Fe3Co2Ni (space group P-3m1), +1.5% biaxial strain in the (0001) plane by GGA-PBEsol -> DOS within ~0.2 eV of E_F 1.235 states/eV per atom, spin polarization around the Fermi energy -75.53 %, maximum local spin moment 2.714 μB, half-trace of the in-plane stress tensor (compression negative) 6.070 GPa
GdB3O6 (space group C2/c, monoclinic) by PBE+U -> V/N 10.2 Å³ per atom [experiment: volume 9.81 Å³/atom (diffraction)]
KCeHf2O6 (space group Amm2), at 15 GPa by rSCAN -> maximum local spin moment 0.961 μB
ScSb3Se2Te4 (space group R3m, rhombohedral) by DFT-LDA -> calculated VBM–CBM gap 0.28 eV
Ga5AlN6 (space group P3m1), +0.8% biaxial strain in the (0001) plane by GGA-PBEsol -> V/N 11.3 Å³ per atom
Si3CGe2 (space group Imm2, orthorhombic), +2% uniaxial strain along [010] by GFN1-xTB (tight binding) -> V/N 18.4 Å³ per atom
ZrHfN2 (space group P4/mmm, tetragonal) by GGA-PBE -> ⟨ρλ⟩ (orientational average) 6.635 10⁻¹⁶ Ω m², basal-plane ρλ 6.637 10⁻¹⁶ Ω m², product of resistivity and electron mean free path along the c direction 6.632 10⁻¹⁶ Ω m², Voigt-Reuss-Hill Poisson ratio ν_VRH 0.255, aggregate compressional wave velocity V_P 6.675 km s⁻¹, transverse wave speed c_T in a polycrystalline solid 3.827 km s⁻¹
CaAuAs (space group P63/mmc) by PET-OMat-S (machine-learned potential) -> V/N 23.0 Å³ per atom
ScBiSeTe2, 2D sheet, +4.8% uniaxial strain along a shortest lattice vector by HSEsol -> E_vac − E_VBM 5.96 eV
HgCd5Te6 (space group Cm) by PET-MAD-S 1.6 (machine-learned potential) -> V/N 35.2 Å³ per atom
WC-type CrC (space group P-6m2, hexagonal), -3% biaxial strain in the (0001) plane by MACE-MPA-0 (machine-learned potential) -> strain energy 35.76 meV atom⁻¹, half-trace of the in-plane stress tensor (compression negative) -26.34 GPa
Ti2HfPb3S9 (space group Cmmm, orthorhombic) by GGA-PBEsol -> V/N 22.4 Å³ per atom
LiNb2O5 (space group Cmcm) by AM05 -> V/N 12.5 Å³ per atom
VTaS2 (space group R-3m, rhombohedral) by TPSS (remark: doubtful) -> net magnetization 0.22 μB per atom
W3MoSe8 (space group P-6m2), +0.75% uniaxial strain along [1-100] by rev-vdW-DF2 -> a-axis length 3.320 Å, c-axis lattice parameter 26.11 Å, crystal density 8.559 g cm⁻³, average nearest-neighbor distance ⟨d_NN⟩ 2.544 Å, shortest W nearest-neighbour distance 2.546 Å, first-shell W bond distance (max.) 2.552 Å
GaInAg2Te4 (space group I-4, tetragonal) by GGA-PBEsol -> elastic stiffness coefficient c33 59.00 GPa, elastic stiffness coefficient c44 22.21 GPa, Voigt-Reuss-Hill Poisson ratio ν_VRH 0.345, aggregate compressional wave velocity V_P 3.368 km s⁻¹, transverse wave speed c_T in a polycrystalline solid 1.639 km s⁻¹, Debye temperature from elastic wave velocities 173.8 K
CsPbClBr2 (space group P4/mmm) by WC -> electron effective mass 0.20 m_e
hexagonal YAlO3 (space group P63/mmc), -1.6% uniaxial strain along [1-100] by HSE06@PBE -> calculated lowest direct band-gap energy E_dir 5.793 eV
HfGe2 (space group Cmcm, orthorhombic), +3% shear strain between [010] and [001] by GGA-PBEsol -> DOS within ~0.2 eV of E_F 0.256 states/eV per atom, strain energy 3.538 meV atom⁻¹, τ_shear 2.242 GPa
KO4I (space group F-43m, cubic) by GGA-PBE (remark: doubtful) -> harmonic mean of the directional hole effective masses 2.790 m_e
IrNi2Au (space group Pmmm) by GGA-PBE -> first-shell Ir bond distance (max.) 2.791 Å
GaInN2 (space group P-4m2, tetragonal) by SevenNet-l3i5 (machine-learned potential) (remark: without LO-TO splitting) -> highest Γ-point phonon frequency 595 cm^-1
BC2N (space group P2221) by MACE-MPA-0 (machine-learned potential) -> enthalpy of formation -0.20 eV/atom
VTiC2 (space group R-3m, rhombohedral) by GGA-PBEsol -> basal-plane ρλ 10.88 10⁻¹⁶ Ω m², product of resistivity and electron mean free path along the c direction 10.03 10⁻¹⁶ Ω m²
1T-HfS2 (space group P-3m1), -2.4% biaxial strain in the (0001) plane by HSE06@PBE -> calculated VBM–CBM gap 1.49 eV [experiment: unstrained HfS2 (P-3m1): band gap 1.96 eV]
Ni2PdCo2 (space group R-3m, rhombohedral), at 20 GPa by r²SCAN -> net magnetization 1.07 μB per atom
CoNi3Si8 (space group C2/m), +2% uniaxial strain along [010], other dimensions held by DFT-LDA -> average nearest-neighbor distance ⟨d_NN⟩ 2.300 Å, shortest Si nearest-neighbour distance 2.284 Å, first-shell Si bond distance (max.) 2.696 Å
Hf2ScKO6 (space group Pmm2, orthorhombic), on the lattice of KScTi2O6 by PBE+U -> electron effective mass 0.93 m_e
NbYO4 (space group P-4m2, tetragonal) by GGA-PBEsol (remark: doubtful) -> electron effective mass 0.62 m_e
Cu2Ni (space group I4/mmm, tetragonal) by EAM (force field) -> V/N 11.5 Å³ per atom
Ir2PtRuSi4 (space group Pm) by GGA-PBEsol -> Ru-site bond length averaged over the 10 nearest neighbours 2.643 Å
Zr2LaKO6 (space group I-42m, tetragonal), -0.8% biaxial strain in the (001) plane by GGA-PBE -> a-axis length 5.734 Å, c-axis lattice parameter 8.504 Å, crystal density 5.422 g cm⁻³, average nearest-neighbor distance ⟨d_NN⟩ 2.209 Å, shortest Zr nearest-neighbour distance 2.100 Å, first-shell Zr bond distance (max.) 2.126 Å